DFT results

Calculations on pyrite-type MnTe2 (space group Pa-3) with PBE0 yield a calculated direct band gap of 1.56 eV.
With r2SCANh, we obtain for demicheleite-(Cl) (bismuth sulfide chloride) (space group Pnma, no. 62) a calculated direct band gap of 2.92 eV. As measured, BiSCl (Pnma) has a band gap of 1.89 eV (SbSI type).
With HSE06 with spin-orbit coupling, we obtain for orthorhombic indium vanadate (r²SCAN-relaxed geometry) a calculated direct band gap of 4.71 eV.
Calculations on olivine-type Mg2GeSe4 (r²SCAN-relaxed geometry) with DD-RSH-CAM with spin-orbit coupling yield a calculated direct band gap of 2.98 eV. Experimentally, it has a band gap of 2.02 eV (orthorhombic, single crystal).
With PBE0, we obtain for Pb4(BO3)2(SO4) (space group P2_1/c, no. 14) a calculated direct band gap of 5.06 eV. In the lab, it shows a band gap of 4.03 eV (monoclinic).
Calculations on HgCl (space group I4/mmm) with B3LYP yield a calculated direct band gap of 4.53 eV.
Calculations on β-uranium(VI) oxide with LAK yield a calculated direct band gap of 1.82 eV. Experimentally, it has a band gap of 2.17 eV (experimental value quoted from Idriss).
Calculations on tetragonal CsO2 (space group I4/mmm) with HSE06 yield a calculated direct band gap of 2.50 eV.
Calculations on antimony sulfobromide (space group Pnma, no. 62) (geometry: r2SCAN-rVV10) with an optimally tuned hybrid with spin-orbit coupling yield a calculated direct band gap of 2.60 eV. Experimentally, SbSBr (Pnma) has a band gap of 2.2 eV.
Calculations on ErBiW2O9 (space group Pnma, no. 62) (r²SCAN-relaxed geometry) with r2SCAN0 (remark: 4f levels left out) yield a calculated direct band gap of 5.35 eV.
Calculations on Er2CdS4 spinel with HSEsol (remark: 4f levels left out) yield a calculated direct band gap of 1.96 eV. As measured, it has a band gap of 1.8 eV (spinel).
With DD-r2SCANH with spin-orbit coupling, we obtain for Bi12SiO20 (space group I23) (on the r2SCAN structure) a calculated direct band gap of 3.98 eV.
With HSEsol, we obtain for cesium tin triiodide (space group Pnma, no. 62) (remark: it relaxed far from the starting structure) a calculated direct band gap of 0.90 eV.
With HSE06 with spin-orbit coupling, we obtain for CABB double perovskite (geometry: r2SCAN-rVV10) a calculated direct band gap of 2.36 eV. Experimentally, Cs2AgBiBr6 (Fm-3m) has a smallest direct gap of 2.5 eV (film, optical absorption).
With PBE0, we obtain for Ce3Ga3Ge2O10S3 (space group P-62c, no. 190) a calculated direct band gap of 3.88 eV.
With r2SCAN+D3, we obtain for Ba3ZnSb2O9 (space group P6_3/mmc, no. 194) a calculated direct band gap of 3.18 eV.
Calculations on Ag2In2GeSe6 (space group Cc) (on the r2SCAN+rVV10 structure) with mBJ yield a calculated direct band gap of 1.30 eV. In experiments on it, the optical gap is 1.59 eV (single crystal, 200 K).
With G0W0 from PBE, we obtain for mixed-valence perovskite CsAuI3 (geometry: r2SCAN-rVV10) a calculated direct band gap of 0.85 eV. When it is measured, the band gap is 1.06 eV (powder, optical absorption edge).
Calculations on α-tin monoselenide (space group Pnma, no. 62) with LDA yield a calculated direct band gap of 0.40 eV. In the lab, it shows a smallest direct gap of 1.05 eV (orthorhombic layered Pmcn, 300 K, polarised white-light reflection/transmission).
With revPBE+D3, we obtain for orthorhombic barium orthosilicate a calculated direct band gap of 4.99 eV.
With LC-ωPBE, we obtain for rock-salt MnO (space group Fm-3m) (on the r2SCAN+U structure) a calculated direct band gap of 9.01 eV.
Calculations on Bi7O5F11 (space group C2, no. 5) with HSE06 (remark: it relaxed far from the starting structure) yield a calculated direct band gap of 5.34 eV. Measurements on it find a band gap of 4.05 eV (UV-vis diffuse reflectance).
With HSE06+D3, we obtain for SeCl4 (space group C2/c) a calculated direct band gap of 3.94 eV.
Calculations on Rb2In2(Te4O10)(TeO3)2 (space group P-1, no. 2) with rev-vdW-DF2 yield a calculated direct band gap of 2.97 eV.
Calculations on trirutile zinc tantalate with revPBE yield a calculated direct band gap of 2.92 eV. Experimentally, ZnTa2O6 (Pbcn) has a band gap of 4.36 eV.
With B3LYP, we obtain for γ-copper iodide a calculated direct band gap of 2.74 eV. Measurements on it find a band gap of 2.95 eV (sphalerite, 298 K, direct).
With B3LYP, we obtain for Ru2Ge3 (space group P-4c2, no. 116) (r²SCAN-relaxed geometry) a calculated direct band gap of 1.22 eV. In the lab, Ru2Ge3 (P-4c2) shows a band gap of 0.34 eV (tetragonal high-temperature phase, high-temperature phase, gap derived from resistivity, resistivity vs temperature).
Calculations on calcium acetylide (space group I4/mmm, no. 139) with HSE06+D3 yield a calculated direct band gap of 3.68 eV.
With evGW0, we obtain for Ba3MgTa2O9 (space group P-3m1) (on the r2SCAN structure) a calculated direct band gap of 5.92 eV.
Calculations on phenacite-type lithium tungsten oxide with LAK yield a calculated direct band gap of 5.69 eV.
With revPBE+D3, we obtain for CsCu2I3 (space group Cmcm) a calculated direct band gap of 1.99 eV.
With CAM-B3LYP, we obtain for argyrodite-type Ag7AsS6 (r²SCAN-relaxed geometry) a calculated direct band gap of 4.17 eV.